Simulation summary

LDA predicts that Cu$_{6}$STe$_{5}$ (No. 25) has an electronic DOS in a window of about ±0.4 eV centered on the Fermi energy of 0.479 states/eV per atom.
PBEsol gives CsLaCl4 (R-3m) (at 6 GPa) (remark: without LO-TO splitting) a top zone-centre optical mode of 279 cm^-1.
In experiments on Bi (phase not stated), the band gap is 0.8 eV (monolayer, planar honeycomb bonded to SiC(0001), topologically nontrivial gap). PBE+D3 predicts that Bi (I41/amd) has a theoretical band gap E$_{g}$ of 0.00 eV.
In experiments on SiC (phase not stated), the bulk modulus is 224 GPa. PBEsol predicts that SiC (carborundum) (No. 44) has a bulk modulus B of 199 GPa.
AM05 predicts that Au$_{5}$PdSn$_{2}$ (No. 25) (remark: doubtful: it includes the strain energy of another functional's geometry) has a ΔH$_{f}$ of -0.13 eV/atom.
AM05 gives AgZr$_{2}$ (No. 139) an electronic DOS in a window of about ±0.2 eV centered on the Fermi energy of 0.631 states/eV per atom and an avg. Fermi velocity v$_{F}$ of 3.992 10⁵ m/s.
PBE predicts that Sr2Hg2CTe (P-6) has a mass per unit volume of 7.225 g/cm^3, a mean nearest-neighbour (NN) spacing of 2.907 angstrom, a unit-cell parameter a of 8.014 angstrom, a cell parameter along the c axis of 8.876 angstrom and an average distance from the Sr site to its 10 nearest neighbors of 3.396 angstrom.
PET-OMat-S (machine-learned potential) gives O$_{6}$PtSr$_{2}$V (No. 123) a lowest q = 0 optical phonon frequency ν$_{opt}$ (minus sign if imaginary) of -251.9 cm^-1.
PBEsol predicts that Pd2Ni2AuIn5 (Pm) has a unit-cell parameter a of 5.381 angstrom, a lattice parameter b of 4.392 angstrom, a cell parameter along the c axis of 7.705 angstrom, a mass per unit volume of 10.04 g/cm^3, a mean nearest-neighbour (NN) spacing of 2.653 angstrom and a β (conventional cell) of 90.13 °.
PBEsol predicts that GeAs2S2Te2 (Cm) (at 2 GPa) has a theoretical band gap E$_{g}$ of 0.00 eV.
In experiments on MoAl5 (P6322), the volume is 15.43 Å³/atom (diffraction). EAM (force field) predicts that MoAl5 (P6322) has an atomic volume of 17.0 A^3/atom.
GFN1-xTB (tight binding) predicts that alpha-gallia (No. 167) (+2.4% biaxial strain parallel to (0001), zero out-of-plane strain) has an E(ε) − E(0) of 12.47 meV per atom and a mean in-plane normal stress in the tension-positive convention of 7.614 GPa.
MACE-MPA-0 (machine-learned potential) gives HfCoNiSi2 (P42/mmc) an arithmetic mean of the Voigt and Reuss shear moduli of 87.21 GPa, a modulus of elasticity (Hill average) of 224.4 GPa, an ω$_{max}$(Γ) of the simulation cell of 478.8 cm^-1, an energy relative to the P4/nmm ordering of 9.947 meV per atom, a ν$_{H}$ of 0.286 and a longitudinal wave velocity of the polycrystalline aggregate of 5.813 km/s.
In experiments on unstrained TiNiSn (F-43m), the volume is 17.47 Å³/atom (diffraction). SCAN gives half-Heusler titanium nickel stannide (biaxial ε$_{∥}$ = +2.25%, (001) plane) an atomic volume of 17.4 A^3/atom.
Experimentally, Si0.5Ge0.5 (alloy, amorphous) has an optical gap of 1.43 eV (film, hydrogenated a-Si,Ge:H, about 50 at.% Ge, magnetron sputtered, Tauc plot). mBJ gives SiGe (Pnma) (+3% uniaxial strain along [010]) a theoretical band gap E$_{g}$ of 0.63 eV.
r2SCAN gives ZnSnO3 (P2/c) a ΔH$_{f}$ of -1.58 eV/atom.